Calculated properties

When ZnInMgSr (No. 160) is calculated with HSE, the computed band gap is 0.0 eV.

When RbIO3 (R3m) (on the lattice of CsIO3) is calculated with G0W0+BSE, the binding energy of the lowest direct exciton is 1.102 eV, the energy of the lowest bright exciton is 4.203 eV and the refractive index at 589 nm with excitons is 1.815.

When SnFeMn2 (alloy, P63/mmc) is measured, the saturation moment per atom is 1.045 μB (5 K, neutron powder diffraction). When SnFeMn₂ (No. 216) is calculated with TM, the net magnetic moment is 1.9 μB per atom.

We ran GGA-PBEsol on LaLu3S8 (P1) and found that its formation energy is -1.7 eV per atom.

We ran GGA-PBEsol on Ru₇Mo (No. 187) and found that its volume is 14 Å³ per atom.

We ran r²SCAN on Al₂InAsPSb (No. 5) (remark: doubtful) and found that its hole mass (harmonic mean over directions) is 0.216 m_e.

We ran r²SCANh on ordered AlAs₀.₅Sb₀.₅ (No. 115) ((001) biaxial strain, ε∥ = +2.4%, ε⊥ = 0) and found that its computed band gap is 1.5 eV.

When TiSn₂S₂Se₄ (No. 164) is calculated with r²SCAN, the computed band gap is 0.2 eV.

When Pt₂Si₂S₅O (No. 8) is calculated with MACE-MPA-0 (machine-learned potential) (remark: doubtful: it includes the strain energy of another functional's geometry), the formation energy is -0.7 eV per atom.

When ordered Mg₀.₆Hg₀.₄Se (No. 119) is calculated with GGA-PBEsol, the formation energy is -0.8 eV per atom.

We ran HSE on Ba2La4SO7 (R3m) (+1.5% biaxial strain in the (0001) plane) and found that its lowest optical phonon at the zone centre (negative if imaginary) is 54.14 cm⁻¹.

We ran r²SCAN+SOC on RuMoVTa (No. 99) ((100) plane strained biaxially by +1%) and found that its volume is 15 Å³ per atom.

When Fr2MgZnI6 (P-3m1) is calculated with GGA-PBEsol, the computed band gap is 2.0 eV.

We ran r²SCAN on chalcostibite CuSbS2 (Pnma) (+3% uniaxial strain along [100]) and found that its longest distance from Cu to its first shell of neighbours is 2.316 Å and its mean transverse strain is -0.588 %.

When AlTiN₂ (No. 123) is calculated with TASK, the density of states within about 0.4 eV of the Fermi level is 0.248 states/eV per atom.

When AlGa₃InN₅ (No. 160) is calculated with HISS+SOC, the computed smallest direct gap is 2.673 eV.

When Hg₇MgSSe₇ (No. 156) is calculated with r²SCAN, the lattice constant a is 4.331 Å, the lattice constant c is 28.29 Å, the density is 7.275 g/cm³ and the mean distance to the nearest neighbour is 2.638 Å.

We ran r²SCAN+rVV10 on Ru₂SrO₆ (No. 162) ((101̄0) plane strained biaxially by +1.6%) and found that its volume is 14 Å³ per atom.

When Rh₃Sb (No. 139) is calculated with GGA-PBEsol, the bulk modulus is 235 GPa.

We ran HISS on W2IrRu (Cmmm) and found that its density of states within about 0.2 eV of the Fermi level is 0.498 states/eV per atom.

When AlCoRu (No. 63) ((001) plane strained biaxially by -0.8%) is calculated with HSE12, the computed band gap is 0.0 eV.

We ran GGA-PBEsol on 4H hexagonal metallic silver (+2.4% strain applied along the [112̄0] axis) and found that its density of states within about 0.2 eV of the Fermi level is 0.274 states/eV per atom, its mean Fermi velocity is 13.44 10⁵ m/s, its energy relative to the unstrained cell is 3.041 meV/atom and its uniaxial stress, positive in tension is 2.249 GPa.

When CaBa₂Sb₂ (No. 164) is calculated with PET-MAD-S 1.6 (machine-learned potential), the bulk modulus is 29 GPa.

When Zn₂RhSc₃ (No. 123) (in the Y₃RhZn₂ lattice) is calculated with GGA-PBEsol, the density of states within about 0.2 eV of the Fermi level is 0.830 states/eV per atom.